Q: What does r²SCAN give for TaPt3 (P2_1/m, #11)?
A: The rigidity modulus is 111 GPa and the Young's modulus E is 294 GPa.

Task: estimate the r²SCAN+rVV10 result for SrCa2GeI2 (C2/m, #12).
Answer: incompressibility 25 GPa

Q: What does GGA-PBEsol give for CsIr4Ga4 (P4/mmm)?
A: The incompressibility is 52 GPa.

Q: What does r²SCAN give for ReSi15N32 (R-3, #148)?
A: The average volume per atom is 7 A^3/atom.

Task: estimate the r²SCAN result for ReRuAlSi2 (I4mm, #107).
Answer: E_f -0.6 eV/atom

Q: What does r²SCAN give for Ta4Pt5Ge5 (I-4)?
A: The E_f is -0.5 eV/atom.

Task: estimate the r²SCAN+rVV10 result for AgSbSe2 (R-3m, #166).
Answer: net spin moment 0.0 μ_B/atom

Task: estimate the r²SCAN+rVV10 result for YZr2O5Cl (P-3m1, #164).
Answer: crystal density 5.28 g/cm³, E_hull (compound itself excluded from the hull) 51 meV/atom and E_coh per atom 7.19 eV/atom

Q: What does r²SCAN give for Ba3Lu4O9 (R3, #146)?
A: The calculated Eg^dir is 3.95 eV.
In experiments on it, the band gap is 5.64 eV (powder, diffuse reflectance).

Task: estimate the HSE result for SrBi2O4 (C2/m, #12).
Answer: calculated Eg^dir 4.11 eV, crystal density 6.70 g/cm³ and E_hull (compound itself excluded from the hull) -31 meV/atom
Measurements on SrBi2O4 (C2/m) find a density of 7.392 g/cm³ (from XRD lattice parameters).

Task: estimate the HSE result for Na4Mo3As3H (P6_3/m, #176).
Answer: calculated Eg^dir 0.32 eV

Task: estimate the r²SCAN result for LaCoSi3 (I4mm).
Answer: crystal density 5.60 g/cm³, E_hull (compound itself excluded from the hull) -5 meV/atom, E_coh per atom 5.15 eV/atom and density of states at the Fermi level 0.37 per eV per atom